At the DFT (PBEsol) level, Sr4HfO6 (R-3c) shows a theoretical band-gap energy of 3.62 eV.
At the HSE06@PBE level, Ga₄ZnCdO₈ (F4̄3m) (uniaxial ε_[110] = +2.4%, ε_⊥ = 0) shows a theoretical band-gap energy of 3.37 eV.
At the DFT (PBEsol) level, GaLiO₂ (P4₁2₁2) shows a m_e* of 0.40 m_0.
Measurements on unstrained NbKO3 (Amm2) find a volume of 12.94 Å³/atom (diffraction). According to PET-OMAD-S+D3(BJ) (machine-learned potential), orthorhombic NbKO₃ (+2% [100] uniaxial strain) has a cell volume per atom of 12.7 Å3/atom.
At the PET-OMat-S (machine-learned potential) level, Zn₃Cd₂Mg₃Te₈ (Cmm2) shows a lowest Γ-point phonon frequency excluding acoustic modes (imaginary reported as negative) of 36.72 cm-1.
In the lab, CdS (F-43m) shows a highest zone-centre phonon of 246 cm⁻¹ (film, 4.1 nm, 100 K, in situ resonant Raman). At the PET-OMAD-S (machine-learned potential) level, wurtzite CdS (P63mc) (remark: without LO-TO splitting) shows a highest phonon wavenumber at q = 0 (without LO–TO splitting) of 294 cm-1.
At the GW (G0W0@PBE) level, SnSi4Ge5 (I-4) shows a theoretical direct gap E_g,dir of 1.557 eV.
At the hybrid DFT (HSE06) level, BAlAsSb (R3m) shows a theoretical band-gap energy of 0.00 eV.
Measurements on GaSe (P63/mmc) find a highest zone-centre phonon of 306.4 cm⁻¹ (hexagonal layered (beta), single crystal, Raman scattering). According to r²SCAN+D4, β-GaSe (remark: without LO-TO splitting) has a highest phonon wavenumber at q = 0 (without LO–TO splitting) of 310 cm-1.
According to DFT (PBE), Rb₂Mg₂SbBi (P4mm) (-2% [001] uniaxial strain) (remark: without LO-TO splitting) has a highest phonon wavenumber at q = 0 (without LO–TO splitting) of 243 cm-1.
At the DFT (PBEsol) level, PbSO3 (P21/m) (+0.75% biaxial strain in the (010) plane) shows a hole effective mass (harmonic mean over directions) of 2.835 m_0, a strain energy E_s of 0.358 meV/atom and a mean in-plane stress σ_∥ (positive = tensile) of 0.832 GPa.
At the DFT (PBEsol) level, an isolated sheet of GeS (remark: doubtful) shows a unit-cell edge length b of 4.025 Å.
At the DFT (PBEsol) level, Hg₃Pb₂SeTe₄ (Imm2) shows a hole effective mass (harmonic mean over directions) of 0.739 m_0.
At the Stillinger-Weber (force field) level, CdHgSSe (P3m1) (-3% biaxial strain in the (0001) plane) (remark: without LO-TO splitting) shows a highest phonon wavenumber at q = 0 (without LO–TO splitting) of 354 cm-1.
At the DFT (r2SCAN) level, GaInP₂ (P4/mmm) shows a near-Fermi-level density of states (DOS, window half-width ≈ 0.2 eV) of 0.312 states/eV per atom.
According to WC, SnFe₄Ti₂C (P4/mmm) has a theoretical band-gap energy of 0.00 eV.
In experiments on unstrained Re3B (Cmcm), the volume is 12.21 Å³/atom (diffraction). At the DFT (r2SCAN) level, Re₃B (Cmcm) (+2% [100] uniaxial strain) shows a cell volume per atom of 12.4 Å3/atom.
According to DFT (PBEsol), Cd₃Mg₃P₄ (P4̄2m) (remark: without LO-TO splitting) has a highest phonon wavenumber at q = 0 (without LO–TO splitting) of 346 cm-1.
Experiment gives LiNbO3 (hexagonal, R3c) a formation enthalpy of -1365.2 kJ/mol (298 K). At the DFT (PBE) level, ilmenite-type LiNbO3 (R-3) shows an enthalpy of formation of -2.57 eV/atom.
Experiment gives FeNi (alloy, Fm-3m) at ambient pressure an ordered moment of 2.6 μB (for Fe, neutron diffuse scattering). At the revPBE level, FeNi (Pm3̄m) (pressurized to 2.5 GPa) shows a near-Fermi-level density of states (DOS, window half-width ≈ 0.2 eV) of 1.560 states/eV per atom, a degree of spin polarisation around E_F of -81.12 % and a largest local spin magnetic moment μ_spin of 2.824 Bohr magnetons.
According to hybrid DFT (HSE06), Ga₂Zn₂CdO₆ (R3m) has a theoretical band-gap energy of 1.92 eV.
According to GLLB-SC, Mg3CdO4 (Cm) has a hole effective mass (harmonic mean over directions) of 2.824 m_0.
According to DFT (LDA), ZrI₄ (P4̄3m) (remark: without LO-TO splitting) has a highest phonon wavenumber at q = 0 (without LO–TO splitting) of 256 cm-1.
According to DFT (PBE), GaIn₃O₆ (R3) (biaxially strained by -3% in the (0001) plane, cell otherwise fixed) (remark: doubtful) has a strain energy E_s of 32.19 meV/atom.
At the DFT (r2SCAN) level, HfTiO4 (P-4m2) shows a cell volume per atom of 10.5 Å3/atom.
At the GFN1-xTB (tight binding) level, SnSi₅C₆ (P3m1) (ε_biax = +1.2% in the (0001) plane) shows a m_e* of 0.81 m_0.
According to HSE06@PBE, WMo3S4Se4 (Pm) (-1% biaxial strain in the (001) plane) has a theoretical direct gap E_g,dir of 1.553 eV.
At the DFT (PBE) level, CoIrGe (P6₃/mmc) shows a theoretical band-gap energy of 0.00 eV.
When Si (Ia-3) is measured, the volume is 18.26 Å³/atom (diffraction). At the DFT (PBE) level, Si (Ia3̄) shows a cell volume per atom of 18.7 Å3/atom.
As measured, IrS2 (Pnma) has a formation enthalpy of -138 kJ/mol. At the PBE+D3(BJ) level, IrS₂ (P3̄m1) shows an enthalpy of formation of -0.40 eV/atom.
According to DFT (LDA), AlInO₃ (Cm) (ε_biax = -1% in the (001) plane) has a cell volume per atom of 10.6 Å3/atom.
At the DFT (PBE) level, Hf₃Ge₃N₈ (Imm2) shows a cell volume per atom of 12.2 Å3/atom.